DFT results

LiCrO2 (C2/m) by DFT (r2SCAN) → volume per atom 9 Å3/atom [observed: LiCrO2 (R-3m): volume = 8.76 Å³/atom (diffraction)]
ZrVO<sub>4</sub> (Pmc2<sub>1</sub>, No. 26) by HSEsol → maximum atom-resolved spin moment 0.767 Bohr magnetons
Ni5Hg4Ga (P4/m) by PET-OMat-S (machine-learned potential) → volume per atom 15 Å3/atom
Fe<sub>3</sub>CoAu<sub>2</sub> (P3m1, No. 156) by SCAN → net spin moment 1.8 Bohr magnetons per atom
Sc2InGaO6 (R3), +1.5% shear strain between [0001] and [11-20] by DFT-LDA (remark: doubtful) → hole effective mass m<sub>h</sub>* harmonically averaged over directions 1.874 mₑ
ordered Cd<sub>0.75</sub>Zn<sub>0.25</sub>S (Cm, No. 8) by DFT (r2SCAN) → volume per atom 24 Å3/atom
K4MgCo3F12 (C2) by DFT (r2SCAN) → net spin moment 0.1 Bohr magnetons per atom
ordered SnS<sub>0.5</sub>Se<sub>0.5</sub> (R-3m, No. 166), same cell size and shape as Pb<sub>2</sub>SSe by PET-OMat-S (machine-learned potential) → stiffness matrix element C44 28.76 GPa, ν<sub>H</sub> 0.247, longitudinal sound velocity v<sub>l</sub> (polycrystalline) 3.529 km/s, speed of sound (shear waves, polycrystal) 2.046 km/s, Debye temperature from elastic wave velocities 221.2 K
ordered Sn<sub>0.5</sub>Ge<sub>0.5</sub>S<sub>1.5</sub>Se<sub>0.5</sub> (Ima2, No. 46), (001)-plane biaxial strain: -1.5% by PET-OMAD-S (machine-learned potential) → volume per atom 21 Å3/atom
GaBAs2 (P-4m2) by DFT (r2SCAN) → hole effective mass m<sub>h</sub>* harmonically averaged over directions 0.172 mₑ
CaF2-type NiSi<sub>2</sub>, external pressure of 12 GPa by DFT (PBE) → DOS within ~0.2 eV of E<sub>F</sub> 0.288 states/eV per atom, average Fermi velocity 6.373 10⁵ m/s
Li<sub>4</sub>Fe<sub>3</sub>NiO<sub>8</sub> (R-3m, No. 166), (0001)-plane biaxial strain: -2.4% by DFT (PBEsol) → lattice strain Δd/d<sub>0</sub> of the (0001) planes 1.716 %
Ag<sub>5</sub>Pb<sub>2</sub>O<sub>6</sub> (P-31m, No. 162) by DFT (r2SCAN) → volume per atom 15 Å3/atom [observed: volume = 15.13 Å³/atom (diffraction)]
ordered Hf<sub>0.5</sub>Zr<sub>0.5</sub>S<sub>2</sub> (P2/m, No. 10) by r²SCAN+rVV10 → hole effective mass m<sub>h</sub>* harmonically averaged over directions 0.651 mₑ
GeSi3O8 (C2/m) by HSE03 → calculated energy gap 5.3 eV
Cr<sub>2</sub>Si (P-3m1, No. 164) by DFT (PBEsol) (remark: doubtful) → DOS within ~0.2 eV of E<sub>F</sub> 0.863 states/eV per atom, spin polarization around the Fermi energy -28.82 %, maximum atom-resolved spin moment 1.329 Bohr magnetons
LiCo2O4 (Imma) by DFT (r2SCAN) (remark: not the ground state) → net spin moment 0.7 Bohr magnetons per atom
HfZrCrN<sub>3</sub> (P3m1, No. 156), uniaxial strain ε = +1.5% along [1-100] by DFT (PBEsol) → cell parameter a 3.184 Å, unit cell dimension c 7.269 Å, theoretical density 9.552 g/cc, average nearest-neighbour interatomic distance 2.157 Å, minimum first-shell distance around Hf 2.189 Å, longest Hf bond length in the first coordination shell 2.252 Å
ordered Cd<sub>0.2</sub>Hg<sub>0.4</sub>Zn<sub>0.4</sub>Te (Imm2, No. 44) by DFT (PBEsol) → bulk modulus 45 GPa
alpha-Ga<sub>2</sub>O<sub>3</sub> by DFT (r2SCAN) → volume per atom 10 Å3/atom [observed: Ga2O3 (C2/m): volume = 10.44 Å³/atom (273 K, diffraction)]
Ge<sub>2</sub>PBr, nanosheet, ε<sub>biax</sub> = +2% in plane by optB88-vdW → electron affinity (EA) 4.7 eV
Hg2OI (C2/c), +1.6% uniaxial strain along [100] by PBE+D3(BJ) → volume per atom 26 Å3/atom [observed: unstrained Hg2OI (C2/c): volume = 25.21 Å³/atom (diffraction)]
WGeSi (Cm), +1% uniaxial strain along [010] by MACE-MPA-0 (machine-learned potential) → strain-induced change in total energy 2.061 meV/atom, uniaxial stress (tension positive) 4.539 GPa
ordered Hf<sub>0.5</sub>Zr<sub>0.5</sub>SSe (Pm, No. 6), uniaxial strain ε = +0.8% along [010] by HSE06@PBE → calculated energy gap 1.3 eV